1. GaAl4Sb5 (Cm), Ge substituting for Sb (next to 2 Al and 2 Ga), 1 in 15: DFT-r2SCAN theoretical widest gap near the Fermi level 1.280 eV, theoretical gap between filled and empty levels 0.000 eV [expt.: Al0.8Ga0.2Sb (alloy, F-43m): band gap 1.49 eV (300 K, cast ingot, p-type 8.6e17 to 2.8e18 cm-3, optical)]
2. Hg₆Si₂O₇, freestanding sheet: GLLB-SC theoretical widest gap near the Fermi level 4.058 eV, theoretical gap between filled and empty levels 4.058 eV
3. ordered PbS₀.₅Te₀.₅ (R3̄m), neutral Li at an interstitial site, 28 atoms per supercell: DFT-PBEsol theoretical widest gap near the Fermi level 0.395 eV, theoretical gap between filled and empty levels 0.000 eV
4. Al3As2Sb (I-4m2), neutral Al interstitial, 30-atom cell: revPBE+D3(BJ) theoretical widest gap near the Fermi level 0.703 eV, theoretical gap between filled and empty levels 0.000 eV
5. Ga₂AlAsSb₂ (Cm), neutral As-on-Sb antisite defect (site 1 of 4), 36 atoms per supercell: PBE0 theoretical widest gap near the Fermi level 1.534 eV, theoretical gap between filled and empty levels 1.534 eV
6. ordered Al₀.₅In₀.₅N (R3m): DFT-PBEsol theoretical widest gap near the Fermi level 0.803 eV, theoretical gap between filled and empty levels 0.803 eV [expt.: Al0.5In0.5N (alloy, wurtzite, P63mc): optical gap 2.56 eV (film, sputtered on sapphire, degenerate n-type 10^20-10^21 cm-3, Burstein-Moss shifted)]
7. Ba₂CaWO₆ (I4/m), K dopant on a Ba site, site fraction 1/6: DFT-r2SCAN theoretical widest gap near the Fermi level 3.288 eV, theoretical gap between filled and empty levels 0.000 eV [expt.: undoped Ba2CaWO6 (I4/m): optical gap 3.6 eV (at room temperature, from the onset of optical absorption)]
8. ordered Mg₀.₅Zn₀.₅O (P3m1), neutral O interstitial, 36 atoms per supercell: B3LYP+D4 theoretical widest gap near the Fermi level 3.858 eV, theoretical gap between filled and empty levels 3.858 eV [expt.: Mg0.5Zn0.5O (alloy, P63mc): band gap 4.5 eV (film)]
9. Sc₃InAl₂N₆ (C2): PBE0 theoretical widest gap near the Fermi level 3.225 eV, theoretical gap between filled and empty levels 3.225 eV
10. wurtzite AlN, neutral H at an interstitial site, 36 atoms per supercell: HSEsol theoretical widest gap near the Fermi level 1.629 eV, theoretical gap between filled and empty levels 1.393 eV, net spin moment of the cell 1 μB, largest spin moment on one atom 0.472 μB [expt.: undoped AlN (wurtzite, P63mc): band gap 5.9 eV (300 K)]
11. ZrSnS2Se2 (P3m1), As substituting for S (site 1 of 2), 12.5% As: PBE0 theoretical widest gap near the Fermi level 0.596 eV, theoretical gap between filled and empty levels 0.000 eV
12. GeSiO4 (C2), Al substituting for Si, 12.5% Al: PBE0 theoretical widest gap near the Fermi level 4.923 eV, theoretical gap between filled and empty levels 1.444 eV, net spin moment of the cell 1 μB, largest spin moment on one atom 0.314 μB
13. FeGa3 (P42/mnm): DFT-HSE06 theoretical widest gap near the Fermi level 0.951 eV, theoretical gap between filled and empty levels 0.951 eV
14. C (R3̄m), Ga at a substitutional site, biaxial ε∥ = +0.5% on (111), doping level 1/32: PBE0 theoretical widest gap near the Fermi level 4.118 eV, theoretical gap between filled and empty levels 0.000 eV [expt.: undoped C (diamond, Fd-3m): band gap 5.5 eV (298 K)]
15. CaAgPO₄ (Cmcm): PBE0 theoretical widest gap near the Fermi level 4.503 eV, theoretical gap between filled and empty levels 4.503 eV
16. CaFeSi₂O₆ hedenbergite: AM05 theoretical widest gap near the Fermi level 1.023 eV, theoretical gap between filled and empty levels 0.108 eV